Simulation summary

We ran HSE12s on Cd3Au3Ag2 intermetallic [C2/m, No. 12] and found that its computed band-gap energy is 0.00 eV.
When AlAgCu4 [F-43m] is calculated with DFT (PBEsol), the lowest ω_opt(Γ) (< 0 if imaginary) is 62.34 cm-1.
We ran BEEF-vdW on CsCl-type RhIn [Pm-3m] (-2% biaxial strain in the (001) plane) and found that its lowest ω_opt(Γ) (< 0 if imaginary) is 159.7 cm-1.
We ran PET-OMat-S (machine-learned potential) on Ag2Cu3 intermetallic [C2/m, No. 12] and found that its volume is 14.4 Å³/atom.
We ran PET-MAD-S 1.6 (machine-learned potential) on CsScS2 (cesium scandium sulfide) [P63/mmc, No. 194] and found that its elastic stiffness constant C44 is 23.98 GPa, its Poisson's ratio (Voigt–Reuss–Hill average) is 0.262, its polycrystalline longitudinal elastic wave velocity vl is 4.743 km/s, its shear sound speed (polycrystalline) is 2.695 km/s and its elastic Debye temperature θD is 301.4 K.
We ran DFT (PBEsol) on Sc4CNO2 [I4/mmm, No. 139] and found that its density of states within about 0.2 eV of the Fermi energy is 0.185 states/eV per atom, its G_VRH is 150.8 GPa, its Hill-averaged Young's modulus is 360.0 GPa, its elastic stiffness constant C11 is 401.4 GPa, its elastic stiffness constant C12 is 91.02 GPa and its elastic stiffness constant C13 is 85.28 GPa.
We ran PET-OMAD-S (machine-learned potential) on MgRhZn intermetallic [Amm2, No. 38] (+3% biaxial strain in the (100) plane, other dimensions held) and found that its strain energy is 20.73 meV atom⁻¹ and its mean in-plane normal stress in the tension-positive convention is 7.108 GPa.
We ran DD-RSH-CAM on GaAl3P3Sb [Pmm2, No. 25] and found that its computed band-gap energy is 1.40 eV.
When MgRhCuZn intermetallic [Pmmm, No. 47] is calculated with hybrid DFT (HSE06), the volume is 13.9 Å³/atom.
We ran DFT (r2SCAN) on D023 Pd3In (-1% biaxial strain in the (100) plane) and found that its unit-cell edge length c is 15.15 Å, its ρ_calc is 11.37 g/cc, its average nearest-neighbor distance is 2.768 Å, its d_min(In–first shell) is 2.764 Å, its longest In–X distance (X = first-shell neighbor) is 2.893 Å and its out-of-plane strain ε⊥ for the (100) orientation is 1.215 %.
We ran DFT (PBEsol) on B2 NiAl [Pm-3m] (+2.25% shear strain between [001] and [110]) and found that its density of states within about 0.2 eV of the Fermi energy is 0.415 states/eV per atom, its average Fermi velocity is 6.984 10⁵ m/s, its strain energy is 2.521 meV atom⁻¹ and its τ is 3.034 GPa.
We ran hybrid DFT (HSE06) on CaAg2SiS3Se [P1, No. 1] and found that its computed band-gap energy is 1.57 eV.
When Rb2CdF2I2 [I4/mmm, No. 139] is calculated with DFT (r2SCAN), the formation energy from the elements is -2.10 eV atom⁻¹.
We ran DFT (r2SCAN) on MoSnS3Se [C2/m, No. 12] (on the lattice of ZrSnS3Se) and found that its density of states within about 0.4 eV of the Fermi energy is 0.545 states/eV per atom.
When unstrained YTaO4 (C2/c) is measured, the band gap is 5.0 eV (transmittance). When M'-type YTaO4 (+3% shear strain between [010] and [100]) is calculated with DFT (r2SCAN), the computed direct gap Eg,dir is 4.941 eV.
When Ag2AuIn intermetallic [R3m, No. 160] (on the lattice of Ag2ZnIn) is calculated with LAK, the density of states within about 0.2 eV of the Fermi energy is 0.304 states/eV per atom.